We ran PBEsol on diniobium carbide (Nb₂C) (space group P3̄m1) (-2.4% axial strain in the [0001] direction) and found that its density of states within about 0.2 eV of the Fermi level is 0.545 states/eV per atom, its mean Fermi velocity is 3.160 10⁵ m/s, its energy relative to the unstrained cell is 9.752 meV/atom and its uniaxial stress, positive in tension is -9.049 GPa.

When CaRhAs (space group P-6m2) is calculated with LDA (VWN), the density of states within about 0.2 eV of the Fermi level is 0.757 states/eV per atom and the mean Fermi velocity is 4.505 10⁵ m/s.

We ran MS2 on La2NiP2 (space group I4/mmm) (+3% biaxial strain in the (100) plane, other dimensions held) and found that its density of states within about 0.2 eV of the Fermi level is 0.267 states/eV per atom.

When Ge3Si2C (space group P3m1) (-1% biaxial strain in the (10-10) plane) is calculated with SG4, the density of states within about 0.2 eV of the Fermi level is 0.104 states/eV per atom, the energy relative to the unstrained cell is 2.297 meV/atom and the mean in-plane stress, positive in tension is -2.049 GPa.

When YNi4Si (space group Cmmm) is calculated with HSE06, the density of states within about 0.2 eV of the Fermi level is 0.431 states/eV per atom.

When antiperovskite Ni₃ZnC is calculated with r²SCAN-L, the density of states within about 0.2 eV of the Fermi level is 0.956 states/eV per atom.

When BaNiCu (space group P-6m2) is calculated with SG4, the density of states within about 0.2 eV of the Fermi level is 0.648 states/eV per atom, the mean Fermi velocity is 3.761 10⁵ m/s, the shear modulus (Hill average) is 24.12 GPa, the Young's modulus (Hill average) is 62.86 GPa, the elastic constant C11 is 93.81 GPa and the elastic constant C12 is 48.61 GPa.

We ran AM05 on CrB-type NbB (space group Cmcm) (+0.8% biaxial strain in the (001) plane) and found that its density of states within about 0.2 eV of the Fermi level is 0.242 states/eV per atom, its mean Fermi velocity is 5.965 10⁵ m/s, its energy relative to the unstrained cell is 2.539 meV/atom and its mean in-plane stress, positive in tension is 4.676 GPa.

We ran HSE06 on Ti₃Mn₂Pd (space group P4/mmm) and found that its density of states within about 0.2 eV of the Fermi level is 0.170 states/eV per atom.

When TiNbPtAl₅ (space group Pmm2) is calculated with r2SCAN, the density of states within about 0.2 eV of the Fermi level is 0.458 states/eV per atom.

When CdAl₃N (space group Pm3̄m) is calculated with TM (remark: doubtful), the density of states within about 0.2 eV of the Fermi level is 0.532 states/eV per atom.

We ran LDA on PtRh (space group P6̄m2) and found that its density of states within about 0.2 eV of the Fermi level is 2.087 states/eV per atom, its mean Fermi velocity is 2.996 10⁵ m/s, its Drude plasma energy (mean over directions) is 7.376 eV, its Drude plasma energy (in the basal plane) is 7.236 eV, its Drude plasma energy (along c) is 7.648 eV and its resistivity times mean free path, ρλ (mean over directions) is 3.947 10⁻¹⁶ Ω m².

When ScPtCd (space group I4mm) is calculated with PBEsol, the density of states within about 0.2 eV of the Fermi level is 0.320 states/eV per atom, the mean Fermi velocity is 5.417 10⁵ m/s, the shear modulus (Hill average) is 46.96 GPa, the Young's modulus (Hill average) is 124.5 GPa, the elastic constant C11 is 158.2 GPa and the elastic constant C12 is 126.2 GPa.

We ran BEEF-vdW on RbIn4 (space group I4/mmm) and found that its density of states within about 0.2 eV of the Fermi level is 0.461 states/eV per atom.

We ran r2SCAN on PdNiGe (space group P4/nmm) and found that its density of states within about 0.2 eV of the Fermi level is 0.153 states/eV per atom, its Drude plasma energy (mean over directions) is 3.404 eV, its Drude plasma energy (in the basal plane) is 3.469 eV, its Drude plasma energy (along c) is 3.270 eV, its resistivity times mean free path, ρλ (mean over directions) is 27.46 10⁻¹⁶ Ω m² and its resistivity times mean free path, ρλ (in the basal plane) is 25.74 10⁻¹⁶ Ω m².

When Mo₃Ir (space group Pm3̄n) (+2% axial strain in the [111] direction) is calculated with HSE06, the density of states within about 0.2 eV of the Fermi level is 0.840 states/eV per atom, the energy relative to the unstrained cell is 4.620 meV/atom and the uniaxial stress, positive in tension is 4.691 GPa.

We ran MS-PBEl on molybdenum mononitride (MoN) (space group P6₃/mmc) (+2.4% isotropic strain within the (112̄0) plane) and found that its density of states within about 0.2 eV of the Fermi level is 0.375 states/eV per atom, its energy relative to the unstrained cell is 26.08 meV/atom and its mean in-plane stress, positive in tension is 17.15 GPa.

When CrMoPt₈ (space group P4/m) is calculated with r2SCAN, the density of states within about 0.2 eV of the Fermi level is 1.022 states/eV per atom, the spin polarisation near the Fermi level is 9.49 % and the largest spin moment on one atom is 3.113 μB.

We ran HSE06 on Hf₂RuN₃ (space group I4/mmm) and found that its density of states within about 0.2 eV of the Fermi level is 0.159 states/eV per atom.

We ran HSE12+SOC on Y₂NBi (space group P4/nmm) and found that its density of states within about 0.2 eV of the Fermi level is 0.024 states/eV per atom.

As measured, Mo (Im-3m) has a product of resistivity and mean free path of 7.7 10⁻¹⁶ Ω m² (film, 295 K, by Fuchs' model, Fuchs-Sondheimer fit of resistivity against thickness). As measured, unstrained Mo (Im-3m) has a plasma energy of 5.78 eV (from infrared Drude fit, optical), a plasma energy of 7.2 eV (295 K, Drude fit) and a plasma energy of 7.46 eV (by Drude fit to optical constants). We ran AM05 on bcc molybdenum (-1.5% axial strain in the [001] direction) and found that its density of states within about 0.2 eV of the Fermi level is 0.622 states/eV per atom, its mean Fermi velocity is 8.022 10⁵ m/s, its Drude plasma energy (mean over directions) is 8.936 eV, its Drude plasma energy (in the basal plane) is 8.896 eV, its Drude plasma energy (along c) is 9.016 eV and its resistivity times mean free path, ρλ (mean over directions) is 5.767 10⁻¹⁶ Ω m².

When Zr₂AlC (space group R3̄m) is calculated with vdW-DF3-opt1, the density of states within about 0.2 eV of the Fermi level is 0.358 states/eV per atom and the mean Fermi velocity is 4.617 10⁵ m/s.

When AgCu₂Sn₂ (space group P6̄m2) (with the lattice vectors of PdCu₂Sn₂) is calculated with MS0, the density of states within about 0.2 eV of the Fermi level is 0.357 states/eV per atom.

We ran MGGAC on ordered Sn₀.₉Si₀.₁ (space group R3m) (+1% isotropic strain within the (0001) plane) and found that its density of states within about 0.2 eV of the Fermi level is 0.034 states/eV per atom.

We ran HSE06 on Ti₃InB₄ (space group Pmmm) and found that its density of states within about 0.2 eV of the Fermi level is 0.276 states/eV per atom, its shear modulus (Hill average) is 154.7 GPa, its Young's modulus (Hill average) is 362.4 GPa, its Poisson's ratio (Hill average) is 0.171, its longitudinal speed of sound in a polycrystal is 8.232 km/s and its transverse speed of sound in a polycrystal is 5.185 km/s.

When PbC₂Si₅ (space group Cm) is calculated with HISS, the density of states within about 0.2 eV of the Fermi level is 0.211 states/eV per atom.

When BaIn₂Ga₂ (space group I4/mmm) is calculated with AM05, the density of states within about 0.2 eV of the Fermi level is 0.244 states/eV per atom.

When NbRh2 (space group Fd-3m) is calculated with PBEsol, the density of states within about 0.2 eV of the Fermi level is 1.438 states/eV per atom, the shear modulus (Hill average) is 113.8 GPa, the Young's modulus (Hill average) is 298.1 GPa, the elastic constant C11 is 374.6 GPa, the elastic constant C12 is 205.4 GPa and the elastic constant C44 is 138.7 GPa.

We ran BLYP on W₅Ag (space group Cmmm) and found that its density of states within about 0.2 eV of the Fermi level is 0.925 states/eV per atom.

We ran rVV10 on Cu₅Ga (space group Cmmm) (+1% isotropic strain within the (001) plane) and found that its density of states within about 0.2 eV of the Fermi level is 0.317 states/eV per atom.

We ran revTPSS on ordered Sn₀.₂Ge₀.₈ (space group R3m) and found that its density of states within about 0.2 eV of the Fermi level is 0.047 states/eV per atom.

We ran MS-PBEl on Ni₅Si (space group Cmmm) and found that its density of states within about 0.2 eV of the Fermi level is 0.753 states/eV per atom, its spin polarisation near the Fermi level is -48.73 % and its largest spin moment on one atom is 0.438 μB.